Calculated properties

crystal  symmetry  case  theory  remark  result  lab value
titanium molybdenum nitride (TiMoN)  Imma  (110) facet, 5.9 Å slab  DFT-PBEsol  -  work function Φ 3.52 eV  -
Li2Ca  Fd-3m  neutral H interstitial, 24-atom cell  DFT-PBEsol  -  DOS within ~0.4 eV of EF 0.714 states/eV per atom  -
palladium silicide  P31m  neutral palladium vacancy (V_Pd) (4-fold site), Pd-rich environment, 27 atoms per supercell  PET-OMAD-S (machine-learned potential)  -  energy of formation 1.67 eV  -
calcium molybdate  -  (001) slab, thickness: approx. 8 Å  DFT-PBE  -  VBM depth below vacuum 7.52 eV  -
ordered Sn0.5Ge0.5  P-3m1  substitutional phosphorus impurity at the germanium site (P_Ge) (next to 1 Ge and 3 Sn), 25% P-doped  optB88-vdW  -  DOS within ~0.4 eV of EF 0.204 states/eV per atom  -
ordered Ta0.5Nb0.5Ru  P4/mmm  substitutional hafnium impurity at the tantalum site (Hf_Ta), 1-in-8 replacement  PET-MAD-S 1.6 (machine-learned potential)  -  substitution energy -0.66 eV  -
Lu3Pt2NiBi3  Imm2  (010) surface, 6.9 Å film  DFT-PBEsol  -  avg. NN distance rNN 2.729 angstrom; slab thickness between the outermost nuclei 4.922 angstrom; closest atom–atom distance 2.646 angstrom  -
alpha-HGaO2(010) slab  -  7.4 Å slab  DFT-PBE  -  VBM depth below vacuum 6.62 eV  -
ordered Sb2S1.5Se1.5  Pmc2_1  substitutional tellurium impurity at the selenium site (Te_Se) (5-fold site), 1-in-12 replacement  revPBE+D3(BJ)  doubtful: it includes the strain energy of another functional's geometry  substitution energy 0.34 eV  -
ordered In0.25Ga0.25Al0.5P  Pm  neutral aluminum antisite on the indium site (Al_In), 32-atom supercell  HSE06@PBE  -  calculated largest Eg near the Fermi energy 2.171 eV; calculated energy of the lowest unoccupied state relative to the highest occupied state 2.171 eV  -
In3As2Sb  Pm  neutral arsenic vacancy (V_As) (site 4 of 4), relative to the pure elements, supercell of 24 atoms  DFT (LDA)  doubtful: it includes the strain energy of another functional's geometry  energy of formation 2.51 eV  -
FeMgClBr3  -  nanosheet  DFT-PBE  doubtful  calculated E_gap 0.00 eV  -
HfZrS4  P-3m1  neutral S vacancy (next to 3 Hf), under +1.5% of biaxial strain in the (0001) plane, 24-atom cell  PBE+D3(BJ)  -  average outward displacement of the defect's nearest neighbors 0.078 angstrom; largest host-atom relaxation distance 0.082 angstrom  -
ordered Hf0.5Ti0.5Si  Pmn2_1  -  PBE+rVV10L  -  DOS within ~0.4 eV of EF 0.358 states/eV per atom  -
Zn8SeS6O  F-43m  -  DFT-PBEsol  -  volume per atom 18.6 Å^3/atom  -
ordered Ga0.5Al0.5N  R3m  -  DFT-PBEsol  -  volume per atom 10.9 Å^3/atom  -
lithium palladium oxide (Li2PdO2)  Immm  (010) facet, 5.7 Å slab  DFT-r2SCAN  -  VBM depth below vacuum 4.30 eV  -
Ca3Ag3PAs2  P3  neutral Ca vacancy, 27-atom cell, from the pure elements  DFT-PBEsol  -  energy of formation 3.74 eV  -
LaCsNF(11-20) slab  R3m  7.7 Å slab  PBE+D3(BJ)  -  calculated E_gap 0.73 eV  -
Cu-Sn compound Cu3Sn  P6_3/mmc  neutral nitrogen interstitial (N_i), 24-atom supercell  DFT (LDA)  -  DOS within ~0.4 eV of EF 0.312 states/eV per atom  -
Sn2GeSeTe2(11-20) slab  P3m1  8.5 Å slab  TPSS  -  VBM depth below vacuum 4.75 eV  -
chalcopyrite lithium aluminum telluride  -  -  PET-OMat-S (machine-learned potential)  -  ΔEf -0.73 eV per atom  -
moganite (silicon dioxide)  -  (001) facet, 13.7 Å slab  AM05  doubtful: it includes the strain energy of another functional's geometry  specific surface energy 2.26 J/m^2  SiO2 (amorphous): mean surface energy = 0.259 J/m² (296 K, surface enthalpy, dried precipitated silica gel, heat of solution calorimetry)
yttrium tantalate(100) slab  P2_1  5.2 Å slab  HSE06@PBE  -  calculated smallest direct gap 4.785 eV  bulk YTaO4 (C2/c): band gap = 5.0 eV (transmittance)
tetragonal titanium dihydride(101) slab  -  7.6 Å slab  DFT-PBE  doubtful: it includes the strain energy of another functional's geometry  specific surface energy 1.23 J/m^2  -
TiCoNiAl  P4mm  (110) surface, 8.3 Å film  DFT (LDA)  -  work function Φ 4.60 eV  -
C15 HfFe2  Fd-3m  Mo substituting for Fe, 1 in 16  SevenNet-l3i5 (machine-learned potential)  -  substitution energy 0.56 eV  -
lanthanum manganese iron silicide (La4Mn3FeSi4)  I-42m  -  DFT-PBE  -  calculated E_gap 0.00 eV  -
ordered Cd0.5Zn0.5GeO3  R3  -  DFT-PBE  -  C33 69.52 GPa; C44 21.77 GPa; highest Γ-point phonon frequency of the simulation cell 653.1 cm^-1; Poisson's ratio νH in the Hill approximation 0.294; polycrystalline longitudinal sound velocity 4.988 km/s; transverse acoustic velocity vT in polycrystalline form 2.695 km/s  -
tantalum vanadium nitride (Ta2VN3)  P-6  substitutional hafnium impurity at the tantalum site (Hf_Ta) (6-fold site), 25% Hf-doped  r2SCAN+rVV10  -  DOS within ~0.4 eV of EF 0.181 states/eV per atom  -
cadmium zinc selenide (Cd2ZnSe3)  I-4m2  (100) facet, 4.3 Å slab  DFT-PBE  -  calculated smallest direct gap 1.920 eV  bulk Cd2ZnSe3 (alloy, P63mc): band gap = 1.99 eV (295 K, photoluminescence)
K2NaCl3  P-3m1  (11-20) surface, 6.5 Å film  DFT-PBE  -  calculated smallest direct gap 4.091 eV  -